DFT results

| Compound | Space group | Case | measured | Method | Remark | Result |
|---|---|---|---|---|---|---|
| LaSc3O6 | P63/m | - | - | DFT (PBE) | - | volume 13.8 Å³/atom |
| Cs2NiFeO4 | I-4 | - | - | HSE06 hybrid DFT | - | band gap by HSE06 3.00 eV |
| Ca5Ni2B4N6 | C2 | no spin | - | DFT (PBE) | - | density 3.24 g/cm³; cohesive energy 5.44 eV/atom; states at Fermi level 0.05 per eV per atom |
| KPdCrF6 | R-3m | - | - | r2SCAN+U | - | volume 14.9 Å³/atom |
| NaMnSbO3 | P-1 | - | - | r2SCAN+U | - | formation energy -1.74 eV/atom |
| CoVF8 | C2/c | - | - | r2SCAN+U | - | density 2.95 g/cm³; energy above competing phases 7 meV/atom |
| BaPdF4 | P42/mmc | - | BaPdF4 (KBrF4 type, I4/mcm): density = 5.17 g/cm³ (pycnometry) | r2SCAN meta-GGA | - | density 4.37 g/cm³; energy above competing phases 50 meV/atom; cohesive energy 4.38 eV/atom |
| Sr2Ir2CuSi3 | Amm2 | - | - | r2SCAN meta-GGA | - | formation energy -0.72 eV/atom |
| RbLiO | Pnma | - | - | HSE06 hybrid DFT | - | computed band gap 3.85 eV |
| LaNiH7 | P63/mmc | - | - | r2SCAN meta-GGA | - | formation energy -0.15 eV/atom |
| SrPbMnO4 | C2/m | - | - | r2SCAN+rVV10 | - | volume 12.9 Å³/atom |
| NiAl2SiO6 | R3 | - | - | r2SCAN+U | - | largest atomic moment 1.68 μB; magnetisation 0.00 T; lead of parallel spins over the best other order -1 meV per magnetic atom |
| ordered Rb0.2Li0.8Br | P21 | - | - | PET-MAD, harmonic (on a structure that the potential relaxed and DFT didn't) | - | lowest optical phonon at Γ (negative if imaginary) by a learned potential -17 cm⁻¹; highest phonon at Γ without the LO shift by a learned potential 354 cm⁻¹; lowest phonon among the waves that double the cell (negative if imaginary) by a learned potential -25 cm⁻¹; most imaginary phonon (negative, or 0 if there is none) by a learned potential -25 cm⁻¹; top of the phonon spectrum by a learned potential 365 cm⁻¹ |
| Li7V2O4F7 | C2 | - | - | r2SCAN+U | the magnetic order is undecided | magnetic moment 0.10 μB/atom |
| ScPt2Zn | Fm-3m | no spin | - | DFT (PBE) | - | computed band gap 0.00 eV |
| VO | Cmc21 | - | VO (face-centred cubic, NaCl type, Fm-3m): formation enthalpy = -432 kJ/mol (298 K) | r2SCAN+U+rVV10 | - | formation energy -2.11 eV/atom |
| Ta2BeB6 | P6/mmm | - | - | r2SCAN meta-GGA | - | formation energy -0.40 eV/atom |
| TlNb2CTe2 | P-3m1 | - | - | r2SCAN meta-GGA | - | bulk modulus 59 GPa |
| Rb2MgSiS4 | Fddd | - | - | HSE06 hybrid DFT | - | computed band gap 4.50 eV |
| cubic ZnIn2S4 | - | - | - | r2SCAN+rVV10 | - | magnetic moment 0.00 μB/atom |
| Cs2CrO4 | P-3m1 | - | Cs2CrO4 (Pnma): volume = 20.71 Å³/atom (diffraction) | DFT (PBE) | - | volume 23.7 Å³/atom |
| Na2Cu4S3 | P-31m | - | Na2Cu4S3 (Ag4K2S3 type, C2/m): density = 4.45 g/cm³ (single crystal, directly measured density) | r2SCAN+rVV10 | - | density 4.18 g/cm³; energy above competing phases 139 meV/atom; cohesive energy 3.61 eV/atom |
| RbAc2CuSe4 | Cmcm | - | - | r2SCAN+rVV10 | - | magnetic moment 0.00 μB/atom |
| Re2B3 | R-3m | - | - | DFT (PBE) | - | formation energy -0.26 eV/atom |